Ga4TeSe2S in R3m, +4.5% biaxial strain in the (0001) plane | PET-OMAD-S+D3(BJ) (machine-learned potential) | average volume per atom 24.7 Å^3/atom
AuITe2 in Pmma, +1.5% uniaxial strain parallel to [001] | PBE | average volume per atom 32.5 Å^3/atom; vs lab value: unstrained AuITe2 (Pmma): volume 30.24 Å³/atom (diffraction)
AgCu5Sn2 in Pm, (001) biaxial strain, ε = -0.5% | LDA | average volume per atom 14.1 Å^3/atom
AlN2Sc in R-3m | PET-OMat-S+D3(BJ) (machine-learned potential) | average volume per atom 9.7 Å^3/atom
As3MoTaW in Amm2 | r2SCAN | average volume per atom 16.6 Å^3/atom
HfN in P6_3/mmc, (0001) biaxial strain, ε = -3% | PET-MAD-S 1.6 (machine-learned potential) | average volume per atom 10.9 Å^3/atom; vs lab value: unstrained HfN (Fm-3m): volume 11.53 Å³/atom (diffraction)
MnSnO3 in R3c, -4.5% biaxial strain in the (0001) plane | PET-OMat-S (machine-learned potential) | average volume per atom 11.8 Å^3/atom; vs lab value: unstrained MnSnO3 (R-3): volume 12.02 Å³/atom (diffraction)
AlB4N5 in R3m, -2% biaxial strain in the (10-10) plane | PBEsol | average volume per atom 6.5 Å^3/atom